First-principles data

| crystal | space group | system | method | result | experiment |
|---|---|---|---|---|---|
| SiSb4Te7 | P-3m1, #164 | substitutional tin impurity at the antimony site (SnSb) (site 1 of 2), 1/12 substitution | r2SCAN+rVV10 | lattice constant a 4.236 Å; lattice constant c 23.85 Å; mean distance from the doped site to its 6 nearest neighbours 3.118 Å; change in volume per atom -0.606 % | - |
| W2Ta3TiN6 | P3m1, #156 | - | r2SCAN | lattice constant a 2.917 Å; lattice constant c 17.06 Å | - |
| Al4Ga2AuLa | P4/mmm, #123 | substitutional cadmium impurity at the gallium site (CdGa), 1/8 substitution | r2SCAN | lattice constant a 4.363 Å; lattice constant c 8.229 Å; mean distance from the doped site to its 5 nearest neighbours 2.629 Å; change in volume per atom 0.980 % | - |
| Y4P3Se | I4/mmm, #139 | substitutional hafnium impurity at the yttrium site (HfY) (next to 5 P and 1 Se), 1/16 substitution | r2SCAN | lattice constant a 5.661 Å; lattice constant c 11.35 Å; mean distance from the doped site to its 6 nearest neighbours 2.744 Å; change in volume per atom -1.541 % | - |
| AuAgS | P2_1/m, #11 | substitutional tellurium impurity at the sulfur site (TeS), 1/12 substitution | r2SCAN+D3(BJ) | lattice constant a 4.148 Å; lattice constant b 5.945 Å; lattice constant c 5.738 Å; mean distance from the doped site to its 4 nearest neighbours 2.657 Å; change in volume per atom 2.344 % | - |
| MnAgAl2 | P4/mmm | Fe substituting for Mn, 1 in 8 | r2SCAN | lattice constant a 2.813 Å; lattice constant c 7.514 Å; mean distance from the doped site to its 12 nearest neighbours 2.675 Å; change in volume per atom -0.579 % | - |
| Cu3MgCa2As4 | C222, #21 | - | r2SCAN | lattice constant a 5.983 Å; lattice constant b 6.015 Å; lattice constant c 10.37 Å | - |
| Fe3Ta2Ti | P4/mmm, #123 | substitutional copper impurity at the iron site (CuFe) (14-fold site), 1/12 substitution | PBEsol | lattice constant a 2.997 Å; lattice constant c 9.012 Å; mean distance from the doped site to its 14 nearest neighbours 2.777 Å; change in volume per atom 0.614 % | - |
| Au3SnSb2 | I4/mmm | - | r2SCAN | lattice constant a 4.008 Å; lattice constant c 17.39 Å | - |
| GeS2 (germanium(IV) sulfide) | P4_2/nmc, #137 | substitutional carbon impurity at the sulfur site (CS), 1/16 substitution | r2SCAN+D3(BJ) | lattice constant a 3.465 Å; lattice constant c 10.90 Å; mean distance from the doped site to its 2 nearest neighbours 1.930 Å; change in volume per atom -1.276 % | - |
| Cr6HfP4 | P-6m2, #187 | substitutional arsenic impurity at the phosphorus site (AsP) (6-fold site), 1/12 substitution | r2SCAN | lattice constant a 6.997 Å; lattice constant c 3.416 Å; mean distance from the doped site to its 6 nearest neighbours 2.458 Å; change in volume per atom 7.107 % | - |
| BeCdGeO4 | I-4 | Al substituting for Be, 1 in 5 | r2SCAN | lattice constant a 4.859 Å; lattice constant c 7.463 Å; mean distance from the doped site to its 4 nearest neighbours 1.755 Å; change in volume per atom 4.163 % | - |
| pyrite-type GeN2 | Pa-3, #205 | substitutional tellurium impurity at the germanium site (TeGe), 1/8 substitution | r2SCAN | lattice constant a 4.786 Å; mean distance from the doped site to its 6 nearest neighbours 2.226 Å; change in volume per atom 6.742 % | - |
| TaHf4Se10 | P-3m1, #164 | substitutional chlorine impurity at the selenium site (ClSe) (site 1 of 5), 1/40 substitution | r2SCAN+D3(BJ) | lattice constant a 3.692 Å; lattice constant c 31.07 Å; mean distance from the doped site to its 3 nearest neighbours 2.657 Å; change in volume per atom -0.449 % | - |
| Y2Si2O7 | P21/m | - | r2SCAN | lattice constant a 5.038 Å; lattice constant b 8.074 Å; lattice constant c 7.342 Å | a = 5.036, b = 8.065, c = 7.327 Å (single crystal, single-crystal X-ray diffraction, on the paper's own axes) |
| Zr2Si (dizirconium silicide) | I4/mcm, #140 | substitutional rhodium impurity at the zirconium site (RhZr), 1/16 substitution | r2SCAN | lattice constant a 6.541 Å; lattice constant c 5.312 Å; mean distance from the doped site to its 15 nearest neighbours 3.161 Å; change in volume per atom -2.389 % | - |